DFT results

| crystal | symmetry | method | remark | calculated band gap [eV] | measured |
|---|---|---|---|---|---|
| ErO(NO3) | Aem2 | r²SCAN | 4f levels left out | 3.38 | - |
| Tb2O2Se | P-3m1 | an optimally tuned hybrid | 4f levels left out | 3.89 | - |
| MgInGaTe4 | I-4 | evGW0 | - | 2.59 | - |
| GaAl3N4 | Pm | G0W0 with spin-orbit coupling | - | 5.56 | Al0.75Ga0.25N (alloy, wurtzite, P63mc): band gap = 5.25 eV (film, 300 K, deep-UV photoluminescence) |